Calculated properties

[PBE] F7HgY2 (space group C2/m): volume = 14.1 Å³ per atom
[r2SCAN] MgO6PoSr2 (space group R3): volume = 14.8 Å³ per atom
[PBE] V3S4 (space group C2/m): volume = 15.5 Å³ per atom [observed: volume 15.62 Å³/atom (diffraction)]
[HSE06] OS2SrZn2 (space group Pmn2_1): volume = 19.9 Å³ per atom
[PBE] GeTe3Tl4 (space group I4/mcm): volume = 32.0 Å³ per atom
[r2SCANh] rubidium indium diselenide (RbInSe2) (space group I-42d): volume = 34.1 Å³ per atom [observed: RbInSe2 (C2/c): volume 32.77 Å³/atom (diffraction)]
[rev-vdW-DF2] thallium carbodiimide (Tl2CN2) (space group C2/m): volume = 21.2 Å³ per atom
[r2SCAN] CrB2O4 (space group P21/c): volume = 9.8 Å³ per atom
[r2SCAN+rVV10] Ag2HgBr4 (space group Fd-3m): volume = 28.3 Å³ per atom
[PBE] BaCdO2 (space group Pnma): volume = 17.4 Å³ per atom [observed: volume 16.86 Å³/atom (diffraction)]
[r2SCAN+rVV10] Cd2Se4Th (space group Cccm): volume = 25.8 Å³ per atom
[r2SCAN+rVV10] PbTe3Tl4 (space group I4/mcm): volume = 32.3 Å³ per atom [observed: volume 31.96 Å³/atom (diffraction)]
[PBE] lithium arsenide (Li3As) (space group Fm-3m): volume = 14.4 Å³ per atom [observed: Li3As (P63/mmc): volume 16.27 Å³/atom (diffraction)]
[r2SCAN] Sr3CaB8O16 (space group P1): volume = 9.9 Å³ per atom
[PBE] Co3GaRh4 (space group Im-3m): volume = 13.3 Å³ per atom
[r2SCAN+rVV10] Cr2Mg3Mn2Se7 (space group Immm): volume = 19.7 Å³ per atom
[r2SCAN+U+rVV10] potassium tetrachloromanganate(II) (K2MnCl4) (space group Cmce): volume = 27.4 Å³ per atom
[r2SCAN] K2O8Se2Sr (space group R-3m): volume = 15.1 Å³ per atom
[r2SCAN] AgAsLi2Se4 (space group I-42m): volume = 24.2 Å³ per atom
[r2SCAN] Cs2RuH6Te (space group P-3m1): volume = 20.6 Å³ per atom
[r2SCAN] AlSc2 (space group P6_3/mmc): volume = 21.3 Å³ per atom
[HSEsol] BaAgBr3 (space group Pnma): volume = 30.1 Å³ per atom
[r2SCAN] HfZn (space group Pm-3m): volume = 17.6 Å³ per atom
[r2SCAN] Fe2GaGe2 (space group C2/m): volume = 14.9 Å³ per atom